Computed values

Q: What does PET-OMAD-S (machine-learned potential) give for α-cristobalite silicon(IV) oxide (at 6 GPa)?
A: The shear modulus (Hill average) is 39.14 GPa, the Young's modulus (Hill average) is 91.43 GPa, the elastic constant C11 is 84.77 GPa, the elastic constant C12 is 36.61 GPa, the elastic constant C13 is 20.89 GPa and the elastic constant C33 is 87.62 GPa.
Experiment gives SiO2 (P41212) at ambient pressure a C13 of -4.4 GPa (single crystal, Brillouin scattering) and a C33 of 42.4 GPa (single crystal, Brillouin scattering). Experiment gives SiO2 (P43212) at ambient pressure a shear modulus of 39.1 GPa (Hill average of Brillouin-scattering elastic constants), a C11 of 59.4 GPa (Brillouin scattering) and a C12 of 3.8 GPa (Brillouin scattering). Experiment gives SiO2 (low cristobalite, P41212) at ambient pressure a Young's modulus of 65 GPa (296 K).

Task: estimate the PET-OMAD-S (machine-learned potential) result for Hf3TiN4 in P4/mmm.
Answer: formation energy -1.93 eV per atom

Task: estimate the GGA-PBEsol result for L21 ScCu2In (remark: without LO-TO splitting).
Answer: highest zone-center phonon frequency 237 cm⁻¹

Task: estimate the DFT-LDA result for ScAlN2 in R3m (-1.6% uniaxial strain along [1-100]) (remark: doubtful).
Answer: hole mass (harmonic mean over directions) 2.181 m_e

Task: estimate the PET-OMat-S+D3(BJ) (machine-learned potential) result for GaAl2As3 in P3m1.
Answer: mean lattice thermal conductivity at 300 K 39.85 W/(m K), lattice thermal conductivity across the c axis at 300 K 41.79 W/(m K), lattice thermal conductivity along the c axis at 300 K 35.96 W/(m K) and mean lattice thermal conductivity at 300 K with a single isotope of each element 40.24 W/(m K)

Q: What does HSE06 hybrid DFT give for zinc-blende CdS in F-43m (+2.4% biaxial strain in the (001) plane, other dimensions held)?
A: The theoretical smallest direct gap is 1.690 eV.
Experimentally, unstrained CdS (zincblende, F-43m) has a band gap of 2.4 eV (300 K, direct).

Q: What does PET-OMAD-S (machine-learned potential) give for ordered Zr0.75Ti0.25O2 in C222?
A: The volume is 13.4 Å³ per atom.

Q: What does GGA-PBEsol give for MgZn3O4 in P-43m?
A: The bulk modulus is 139 GPa.

Q: What does r2SCAN meta-GGA give for antiperovskite Ti3InC in Pm-3m?
A: The density of states within about 0.2 eV of the Fermi level is 0.633 states/eV per atom.

Task: estimate the GGA-PBE result for ordered Ga0.5Al0.5N in R3m (-1% uniaxial strain along [1-100]).
Answer: volume 11.2 Å³ per atom

Q: What does r2SCAN meta-GGA give for α-titanium?
A: The resistivity times mean free path, ρλ (in the basal plane) is 13.05 10⁻¹⁶ Ω m² and the resistivity times mean free path, ρλ (along c) is 10.49 10⁻¹⁶ Ω m².

Task: estimate the GGA-PBEsol result for ZrNb2C3 in P-3m1 (on the lattice of TaNb2C3).
Answer: resistivity times mean free path, ρλ (along c) 10.60 10⁻¹⁶ Ω m²

Q: What does GGA-PBEsol give for cubic potassium metatantalate (+1.5% biaxial strain in the (001) plane, other dimensions held)?
A: The theoretical smallest direct gap is 2.628 eV.
When unstrained KTaO3 (Pm-3m) is measured, the smallest direct gap is 4.15 eV (295 K, spectroscopic ellipsometry).

Q: What does DFT-LDA give for SrCu2Se2 in I4/mmm?
A: The lowest optical phonon at the zone centre (negative if imaginary) is 79.34 cm⁻¹.

Q: What does PW91 give for ZrW3N4 in Pm-3m?
A: The volume is 10.8 Å³ per atom.

Q: What does GGA-PBEsol give for MgAgBi in F-43m?
A: The elastic constant C44 is 24.68 GPa, the Poisson's ratio (Hill average) is 0.362, the longitudinal speed of sound in a polycrystal is 3.282 km/s, the transverse speed of sound in a polycrystal is 1.525 km/s and the elastic Debye temperature is 176.5 K.

Q: What does HSE06@PBE give for fluorite-type mercury difluoride (on the lattice of CdF2)?
A: The theoretical smallest direct gap is 2.951 eV.

Q: What does PET-OMAD-S (machine-learned potential) give for α-Sn in Fd-3m (-0.8% uniaxial strain along [110])?
A: The energy relative to the unstrained cell is 0.388 meV/atom and the uniaxial stress, positive in tension is -0.437 GPa.

Task: estimate the vdW-DF-C09 result for PtCuAl2 in P-6m2.
Answer: formation energy -0.41 eV per atom

Q: What does r2SCAN+D3(BJ) give for InAl2Sb3 in I-4m2 (remark: doubtful)?
A: The mean electron effective mass is 0.09 electron masses.

Q: What does GGA-PBEsol give for LiBaF3 in Pm-3m (at 4 GPa)?
A: The volume is 11.8 Å³ per atom.

Task: estimate the GGA-PBEsol result for rhombohedral BaTiO3 in R3m (+0.5% biaxial strain in the (0001) plane).
Answer: lowest optical phonon at the zone centre (negative if imaginary) 163.3 cm⁻¹

Task: estimate the GGA-PBEsol result for Ta2MoCN2 in Amm2.
Answer: density of states within about 0.2 eV of the Fermi level 0.177 states/eV per atom, shear modulus (Hill average) 185.7 GPa, Young's modulus (Hill average) 467.9 GPa, Drude plasma energy (mean over directions) 3.594 eV, resistivity times mean free path, ρλ (mean over directions) 21.83 10⁻¹⁶ Ω m² and Poisson's ratio (Hill average) 0.260

Task: estimate the GGA-PBEsol result for ordered Sc0.5In0.5N in R3m.
Answer: volume 14.8 Å³ per atom